{"formula": "rhombohedral gallium oxide", "sg": "#148", "case": "P = 3 GPa", "xc": "r²SCAN", "V/N [Å³/atom]": 9.9, "measured": "Ga2O3 (C2/m) at ambient pressure: volume = 10.44 Å³/atom (273 K, diffraction)"}
{"formula": "tetragonal ordered Hf0.5Zr0.5Au4", "sg": "#83", "xc": "LDA", "remark": "doubtful", "density of states within about 0.2 eV of the Fermi energy [states/eV per atom]": 0.353}
{"formula": "orthorhombic titanium monotelluride", "sg": "#62", "xc": "TPSS", "density of states within about 0.2 eV of the Fermi energy [states/eV per atom]": 0.723}
{"formula": "trigonal La2Ag2SiSn", "sg": "#156", "xc": "PBEsol", "elastic stiffness constant C33 [GPa]": 79.25, "elastic stiffness constant C44 [GPa]": 49.76, "Poisson's ratio from the Hill-averaged bulk and shear moduli": 0.277, "longitudinal wave velocity of the polycrystalline aggregate [km s⁻¹]": 4.163, "transverse acoustic velocity vT in polycrystalline form [km s⁻¹]": 2.312, "Debye temperature derived from elastic moduli [K]": 265.5}
{"formula": "trigonal Al2WO6 (aluminum tungsten oxide)", "sg": "#162", "case": "(0001) plane strained biaxially by -3.6%", "xc": "r²SCAN", "E_strain [meV per atom]": 40.55, "mean in-plane stress σ∥ (positive = tensile) [GPa]": -20.25}
{"formula": "rhombohedral CsLaSeTe", "sg": "#160", "xc": "WC", "calculated minimum vertical band gap [eV]": 2.092}
{"formula": "Mo2GaC MAX phase", "sg": "#194", "xc": "HSE06", "remark": "doubtful: it includes the strain energy of another functional's geometry", "ΔHf [eV/atom]": -0.14}
{"formula": "tetragonal ordered Rb0.5K1.5Se", "sg": "#115", "xc": "B1WC", "calculated minimum vertical band gap [eV]": 2.997}
{"formula": "In3GaAs3Sb", "sg": "Pmm2", "xc": "sX-LDA", "calculated bandgap energy [eV]": 0.00}
{"formula": "CsScSe2", "sg": "R-3m", "xc": "PBEsol", "bulk modulus B0 [GPa]": 42}
{"formula": "In2GaP3", "sg": "P3m1", "xc": "DD-RSH-CAM", "calculated bandgap energy [eV]": 1.27}
{"formula": "orthorhombic MoBiAs (molybdenum bismuth arsenide)", "sg": "#36", "xc": "PBEsol", "calculated bandgap energy [eV]": 0.00}
{"formula": "tetragonal intermetallic Y3Li2Ag", "sg": "#123", "xc": "HISS+SOC", "calculated bandgap energy [eV]": 0.00}
{"formula": "trigonal BaSbBiO6", "sg": "#149", "xc": "r²SCAN", "crystal density [g/cm³]": 6.250, "avg. NN distance rNN [Å]": 2.095, "cell parameter a [Å]": 5.469, "lattice constant c [Å]": 5.786, "mean bond length between the Sb site and its 6 nearest neighbours [Å]": 2.002}
{"formula": "tetragonal Rb2Sc2F4Br3Cl", "sg": "#107", "xc": "BEEF-vdW", "V/N [Å³/atom]": 26.2}
{"formula": "rhombohedral PbSnS2 (lead tin sulfide)", "sg": "#166", "case": "(0001) plane strained biaxially by +1%", "xc": "MS1", "V/N [Å³/atom]": 26.0}
{"formula": "InGa3P2Sb2", "sg": "P3m1", "case": "-1.5% biaxial strain in the (0001) plane", "xc": "r²SCAN", "density of states within about 0.2 eV of the Fermi energy [states/eV per atom]": 0.028, "E_strain [meV per atom]": 5.378, "mean in-plane stress σ∥ (positive = tensile) [GPa]": -2.282}
{"formula": "Ag3NbS2TeSe", "sg": "Cm", "case": "+2% biaxial strain in the (001) plane", "xc": "PBEsol", "remark": "without LO-TO splitting", "maximum zone-center phonon frequency (no LO-TO splitting) [cm^-1]": 389}
{"formula": "tetragonal GaB2N2P", "sg": "#119", "xc": "vdW-DF2", "elastic stiffness constant C13 [GPa]": 101.1, "elastic stiffness constant C33 [GPa]": 373.4, "elastic stiffness constant C44 [GPa]": 55.47, "Poisson's ratio from the Hill-averaged bulk and shear moduli": 0.271, "hardness (Vickers, empirical estimate) [GPa]": 14.64, "longitudinal wave velocity of the polycrystalline aggregate [km s⁻¹]": 8.715}
{"formula": "orthorhombic Ca3SnSe4 (calcium tin selenide)", "sg": "#65", "xc": "r²SCAN", "bulk modulus B0 [GPa]": 52}
{"formula": "tetragonal BaAu2GaGe (barium gold gallium germanide)", "sg": "#119", "xc": "PET-MAD-S 1.6 (machine-learned potential)", "wavenumber of the lowest-lying optical phonon at the Brillouin zone centre (negative if imaginary) [cm^-1]": 58.33}
{"formula": "cubic calcium indate", "sg": "#227", "case": "(001) plane strained biaxially by -2.4%", "xc": "r²SCAN+rVV10", "V/N [Å³/atom]": 13.9}
{"formula": "tetragonal ordered Na1.5Li0.5Te", "sg": "#115", "xc": "PBEsol", "V/N [Å³/atom]": 29.6}
{"formula": "tetragonal Cu2ZnBr4 (copper zinc bromide)", "sg": "#111", "xc": "PBEsol", "wavenumber of the lowest-lying optical phonon at the Brillouin zone centre (negative if imaginary) [cm^-1]": 47.83}